Computed values

## Ba2ZnSe3 (Pnma)
r²SCAN results
volume: 30 Å³ per atom

## K2SnTe3 (Cmce)
r2SCAN+rVV10 results
volume: 36 Å³ per atom
experimental value: volume = 36.01 Å³/atom (170 K, diffraction)

## Y2Cu2Sn (Cmmm)
r²SCAN results
volume: 21 Å³ per atom

## CaNb2O6 (Pm-3)
r2SCAN+rVV10 results
volume: 13 Å³ per atom
experimental value: CaNb2O6 (Pbcn): volume = 12.41 Å³/atom (diffraction)